- Ta2O5 (space group Cmmm): optPBE-vdW volume per atom 14.2 Å³/atom; vs experiment: Ta2O5 (Pmmm): volume 12.73 Å³/atom (diffraction)
- Ga2ZnSeSTe2 (space group P1, no. 1), -3% (100) biaxial strain: DFT (PBEsol) volume per atom 24.9 Å³/atom
- strontium aluminum niobate (space group Fm-3m, no. 225): TM volume per atom 11.8 Å³/atom
- rock-salt gallium nitride, -3% (111) biaxial strain: r2SCAN meta-GGA volume per atom 8.9 Å³/atom; vs experiment: unstrained GaN (P63mc): volume 11.52 Å³/atom (diffraction)
- Ca4LiB3N6 (space group Im-3m, no. 229): DFT (PBEsol) volume per atom 12.5 Å³/atom; vs experiment: volume 12.86 Å³/atom (diffraction)
- Ga2InP3 (space group Cmc2_1, no. 36), -1.2% (100) biaxial strain: DFT (PBEsol) volume per atom 21.4 Å³/atom
- Ca2SSe (space group P-4m2): mBEEF volume per atom 34.1 Å³/atom
- ZnCu2I4 (space group I-42m, no. 121): DFT (PBEsol) volume per atom 29.8 Å³/atom